Computed values

| Crystal | Space group | Case | lab value | Method | Result |
|---|---|---|---|---|---|
| Sn2AlTaO6 | P4/mmm | - | - | GGA-PBE | mass density 7.272 g/cm3; mean nearest-neighbor separation 2.086 Å; lattice constant a 3.964 Å; c-axis length 7.868 Å; average Sn-site bond length (17 nearest neighbors) 2.943 Å |
| TiSn3S8 | R-3m | - | - | GGA-PBEsol | mass density 4.114 g/cm3; mean nearest-neighbor separation 2.497 Å; lattice constant a 7.323 Å; c-axis length 17.22 Å; average Ti-site bond length (6 nearest neighbors) 2.448 Å |
| InGaBSb3 | P3m1 | - | - | GGA-PBEsol | mass density 5.796 g/cm3; mean nearest-neighbor separation 2.497 Å; lattice constant a 4.194 Å; c-axis length 10.55 Å; first-shell ⟨d⟩ at the Sb site 2.558 Å |
| LiAlO2 | I4/mmm | at 8 GPa | LiAlO2 (phase not stated) at ambient pressure: density 2.615 g/cm³ | r2SCAN+D3(BJ) | mass density 2.787 g/cm3; mean nearest-neighbor separation 1.792 Å; average Li-site bond length (4 nearest neighbors) 1.792 Å |
| Al2TaNbO8 | P2 | - | - | GGA-PBEsol | mass density 6.282 g/cm3; mean nearest-neighbor separation 1.896 Å; lattice constant a 4.534 Å; unit-cell edge length b 5.450 Å; c-axis length 4.878 Å; conventional unit cell angle β 91.58 ° |
| KNaO8I2 | R-3m | - | - | GGA-PBEsol | mass density 3.607 g/cm3; lattice constant a 5.965 Å; average K-site bond length (2 nearest neighbors) 2.730 Å |
| VS2 | P-3m1 | - | a = 3.22 Å | PBE+D3(BJ) | mass density 3.994 g/cm3; mean nearest-neighbor separation 2.331 Å; lattice constant a 3.139 Å; c-axis length 5.608 Å; average V-site bond length (6 nearest neighbors) 2.331 Å |
| Ba3Ti2PbO9 | Amm2 | - | - | GGA-PBE | mass density 6.720 g/cm3; mean nearest-neighbor separation 2.137 Å; lattice constant a 4.136 Å; unit-cell edge length b 17.53 Å; c-axis length 5.856 Å; average Pb-site bond length (6 nearest neighbors) 2.159 Å |
| BaMgB8 | Pmn2_1 | - | - | GGA-PBE | mass density 3.810 g/cm3; mean nearest-neighbor separation 1.906 Å; lattice constant a 4.448 Å; unit-cell edge length b 6.472 Å; c-axis length 7.514 Å; average Ba-site bond length (15 nearest neighbors) 3.036 Å |
| GeSi2O6 | C2 | - | - | GGA-PBEsol | mass density 3.196 g/cm3; mean nearest-neighbor separation 1.635 Å; lattice constant a 8.646 Å; unit-cell edge length b 4.915 Å; c-axis length 5.497 Å; conventional unit cell angle β 90.64 ° |
| Hf7Nb2 | P-6m2 | - | - | GGA-PBE | mass density 12.32 g/cm3; mean nearest-neighbor separation 2.917 Å; lattice constant a 4.944 Å; c-axis length 9.140 Å; first-shell ⟨d⟩ at the Hf site 3.153 Å |
| NaCl-type ScBi | - | - | a = 5.954 Å (NaCl type, X-ray diffraction) | GGA-PBE | mass density 7.681 g/cm3; mean nearest-neighbor separation 3.017 Å; lattice constant a 6.033 Å; average Bi-site bond length (6 nearest neighbors) 3.017 Å |
| La2FeP2Se | P-6m2 | - | - | GGA-PBEsol | mass density 4.413 g/cm3; mean nearest-neighbor separation 2.559 Å; lattice constant a 4.370 Å; c-axis length 10.80 Å; average Fe-site bond length (2 nearest neighbors) 2.173 Å |
| SiIn | Fm-3m | - | - | GGA-PBE | mass density 5.301 g/cm3; mean nearest-neighbor separation 2.818 Å; lattice constant a 5.637 Å; d_min(In–any atom) 2.818 Å |
| Ni2Ti2As3F3 | R3 | - | - | GGA-PBE | mass density 4.191 g/cm3; mean nearest-neighbor separation 2.133 Å; lattice constant a 5.736 Å; c-axis length 20.64 Å; average As-site bond length (4 nearest neighbors) 2.442 Å |
| RbInCuN2 | P-4m2 | - | - | DFT-LDA | mass density 5.199 g/cm3; mean nearest-neighbor separation 2.295 Å; lattice constant a 3.870 Å; c-axis length 6.226 Å; average In-site bond length (4 nearest neighbors) 2.133 Å |
| Hf2GeO6 | P-3m1 | - | - | GGA-PBEsol | mass density 9.523 g/cm3; mean nearest-neighbor separation 2.099 Å; lattice constant a 3.516 Å; c-axis length 8.562 Å; average Ge-site bond length (8 nearest neighbors) 2.092 Å |
| Mg4HfSnO8 | P2/m | - | - | r2SCAN meta-GGA | mass density 5.564 g/cm3; mean nearest-neighbor separation 2.028 Å; lattice constant a 5.133 Å; unit-cell edge length b 3.076 Å; c-axis length 9.874 Å; conventional unit cell angle β 90.40 ° |
| Ag2B3 | P6_3/mmc | - | - | GGA-PBE | mass density 6.959 g/cm3; mean nearest-neighbor separation 2.083 Å; lattice constant a 2.987 Å; c-axis length 15.33 Å; average Ag-site bond length (7 nearest neighbors) 2.532 Å |
| hcp Cu | P63/mmc | - | Cu (fcc, Fm-3m): density 8.93 g/cm³ | GGA-PBE | mass density 8.808 g/cm3; mean nearest-neighbor separation 2.568 Å; lattice constant a 2.569 Å; c-axis length 4.193 Å; average Cu-site bond length (12 nearest neighbors) 2.568 Å |
| Al6P5As | P3m1 | - | - | GGA-PBEsol | mass density 2.598 g/cm3; mean nearest-neighbor separation 2.374 Å; lattice constant a 3.893 Å; c-axis length 19.07 Å; average Al-site bond length (4 nearest neighbors) 2.384 Å |
| GePb2C3 | P3m1 | - | - | rev-vdW-DF2 | mass density 9.202 g/cm3; mean nearest-neighbor separation 2.041 Å; lattice constant a 3.088 Å; c-axis length 11.43 Å; first-shell ⟨d⟩ at the Pb site 2.389 Å |
| Fe3Rh3AsP2 | Pm | - | - | GGA-PBE | mass density 8.669 g/cm3; mean nearest-neighbor separation 2.349 Å; lattice constant a 6.091 Å; unit-cell edge length b 3.544 Å; c-axis length 6.123 Å; conventional unit cell angle β 117.3 ° |
| Au4NF | P-43m | external pressure of 5 GPa | - | GGA-PBEsol | mass density 12.86 g/cm3; distance from gold to the furthest atom in its first coordination sphere 2.135 Å; (V − V0)/V0 -4.726 % |
| ScNbO4 | P2_1 | - | - | GGA-PBEsol | mass density 5.192 g/cm3; mean nearest-neighbor separation 2.000 Å; lattice constant a 5.005 Å; unit-cell edge length b 5.046 Å; c-axis length 5.193 Å; conventional unit cell angle β 100.1 ° |
| NiAu4 | Im-3m | - | - | GGA-PBEsol | mass density 15.28 g/cm3; mean nearest-neighbor separation 2.463 Å; lattice constant a 5.688 Å; average Au-site bond length (2 nearest neighbors) 2.463 Å |
| YLaSi2O7 | C2 | - | - | GGA-PBEsol | mass density 4.385 g/cm3; mean nearest-neighbor separation 1.756 Å; lattice constant a 7.069 Å; unit-cell edge length b 9.133 Å; c-axis length 4.730 Å; conventional unit cell angle β 100.9 ° |
| ZrSi | Cmmm | - | ZrSi (phase not stated): density 5.56 g/cm³ (X-ray) | r2SCAN meta-GGA | mass density 5.418 g/cm3; mean nearest-neighbor separation 2.729 Å; lattice constant a 3.920 Å; unit-cell edge length b 4.913 Å; c-axis length 3.798 Å; average Zr-site bond length (12 nearest neighbors) 2.992 Å |
| Al3PAsBi | Imm2 | - | - | GGA-PBEsol | mass density 4.444 g/cm3; mean nearest-neighbor separation 2.483 Å; lattice constant a 4.117 Å; unit-cell edge length b 4.119 Å; c-axis length 17.45 Å; average Al-site bond length (4 nearest neighbors) 2.525 Å |
| Mn6ZnAlC2 | P4/mmm | - | - | GGA-PBEsol | mass density 6.871 g/cm3; mean nearest-neighbor separation 2.040 Å; lattice constant a 3.768 Å; c-axis length 7.591 Å; average Al-site bond length (12 nearest neighbors) 2.645 Å |
| Hf3ZrSe8 | P2/m | - | - | r2SCAN+D3(BJ) | mass density 6.911 g/cm3; mean nearest-neighbor separation 2.663 Å |
| Cd3H4O5 | P-3m1 | - | - | rev-vdW-DF2 | mass density 5.393 g/cm3; mean nearest-neighbor separation 1.431 Å; lattice constant a 3.483 Å; c-axis length 12.35 Å; average Cd-site bond length (6 nearest neighbors) 2.344 Å |